| crystal | symmetry | experimental value | theory | remark | ω<sub>max</sub>(Γ) [cm⁻¹] |
|---|---|---|---|---|---|
| rock salt LiI | - | LiI (Fm-3m): highest zone-centre phonon 144 cm⁻¹ (film, far-infrared transmission) | vdW-DF2 | without LO-TO splitting | 66 |
| Ti<sub>3</sub>TaO<sub>8</sub> | #3 | - | r2SCAN+U | has imaginary modes; without LO-TO splitting | 827 |